We ran revM11 on Li2Bi2O2SSe [P4mm] and found that its computed minimum direct energy gap is 6.977 eV.
We ran MACE-MPA-0 (machine-learned potential) on B1 CdTe ((110) biaxial strain, ε = -0.75%) and found that its V/N is 28.8 A^3/atom. In experiments on unstrained CdTe (F-43m), the volume is 34.01 Å³/atom (diffraction).
When MgZnIn2 [R-3m] is calculated with HSE06, the compression modulus is 47 GPa.
When Mg3Au4Ga [P4/mmm] is calculated with rMS-RPBEl, the V/N is 17.5 A^3/atom.
When SrMgS2 [Pmmn] is calculated with HSE06, the formation enthalpy is -1.85 eV per atom.
We ran LDA on NbRuCoAl [Pmmm] and found that its lowest optical phonon frequency at Γ (imaginary shown as negative) is 143.3 cm⁻¹.
We ran r2SCAN-L on TiRh [P4/mmm] (+1% biaxial strain in the (001) plane) and found that its V/N is 15.0 A^3/atom. Experiment gives unstrained TiRh (P4/mmm) a volume of 14.60 Å³/atom (diffraction).
We ran rev-vdW-DF2 on VPt2S6 [P-3m1] and found that its electronic DOS in a window of about ±0.2 eV centered on the Fermi energy is 0.290 states/eV per atom, its spin polarization around the Fermi energy is 71.31 % and its maximum site-projected spin moment is 1.211 Bohr magnetons.
We ran HSE06 on Au5Pd [P4/mmm] and found that its V/N is 17.1 A^3/atom.
We ran LAK on NiCu10Al3 [P3m1] (pressurized to 16 GPa) (remark: doubtful) and found that its electronic DOS in a window of about ±0.4 eV centered on the Fermi energy is 0.350 states/eV per atom.
When SnTe3 [P4/nmm] (started as P4/nmm) is calculated with HSE06, the computed band-gap energy is 0.00 eV.
When Rb2SiAsP [Ima2] is calculated with PBEsol, the conduction-band effective mass is 0.63 mₑ.
We ran DD-RSH-CAM on NaRb2Ag3BiSb [R3m] and found that its computed minimum direct energy gap is 1.672 eV.
When Ga2AlAs3 [I-4m2] is calculated with LDA, the lowest optical phonon frequency at Γ (imaginary shown as negative) is 73.36 cm⁻¹.
When Rb2KI3Br6 [C2/m] is calculated with rSCAN (remark: doubtful: it includes the strain energy of another functional's geometry), the formation enthalpy is -1.16 eV per atom.
When CoTi2Te4 [C2/m] is calculated with N12, the formation enthalpy is -0.60 eV per atom.
We ran PBEsol on Pb2Te3 [P1] and found that its V/N is 32.2 A^3/atom.
When ZrV2C2 [Immm] is calculated with r2SCAN, the density is 5.844 g cm⁻³, the average distance from each atom to its closest neighbor is 2.073 Å, the lattice parameter a is 3.116 Å, the cell parameter along the b axis is 3.999 Å, the c is 9.903 Å and the mean Zr-site bond distance (CN = 4) is 2.301 Å.
We ran r2SCAN on Ge2Si7C [Imm2] (+1.5% shear strain between [010] and [100]) and found that its total energy per atom referenced to zero strain is 0.744 meV per atom and its shear stress σs is 0.862 GPa.
We ran PBEsol on SrMgHg2In2 [P-3m1] and found that its electronic DOS in a window of about ±0.2 eV centered on the Fermi energy is 0.433 states/eV per atom.
When TlCoF6 [R-3] is calculated with PBEsol+U, the net spin moment is 0.50 Bohr magnetons per atom.
When TiO2-II [Pbcn] is calculated with HSE03, the computed band-gap energy is 3.86 eV. Measurements on TiO2 (Pbcn) find an optical gap of 3.18 eV (nanostructure, roughly, taken as an indirect gap, at an unstated temperature, by EELS and diffuse reflectance, on a nanocrystalline powder).
We ran PBEsol on ScCo2Al5 [I4/mmm] and found that its computed band-gap energy is 0.00 eV.
When L12 PtNi3 is calculated with PBEsol, the net spin moment is 0.62 Bohr magnetons per atom. Experiment gives it a saturation moment per atom of 0.415 μB (Cu3Au type, 0 K, ordered state).